First-principles data

Hf10MoGe5 (Amm2), far pair / OFR2 / density of states within about 0.4 eV of the Fermi level: 0.672 states/eV per atom
hexagonal ZrP, B(P) (site 1 of 2), on 1 of 16 sublattice sites / WC / density of states within about 0.4 eV of the Fermi level: 0.327 states/eV per atom
(11-20) hexagonal HfNiP surface (P6_3/mmc), 3.7 Å thick film / MS-PBEl / density of states within about 0.2 eV of the Fermi level: 0.759 states/eV per atom
monoclinic Ag2InSe2S (Cc), Sn(In), on 1 of 6 sublattice sites / r2SCAN+D3(BJ) (remark: doubtful: it includes the strain energy of another functional's geometry) / substitution energy: 0.10 eV
orthorhombic Sr2SnO4 (Cmce) / LDA / computed band gap: 2.96 eV; vs lab value: optical gap = 4.6 eV (roughly, at an unstated temperature, by optical absorption)
hexagonal Ta2W3C5 (P-6m2), W(Ta)^{0}, calculated in a cell of 40 atoms / r2SCAN / density of states within about 0.4 eV of the Fermi level: 0.384 states/eV per atom
β-RbCrCl3 (C2/m), (100) surface, 18.0 Å film / HSE06 (remark: not the ground state) / computed band gap: 3.03 eV
(11-20) rhombohedral Ti4Co3Pd surface (R-3m), 8.5 Å thick film / EAM (force field) / surface energy: 1.58 J/m2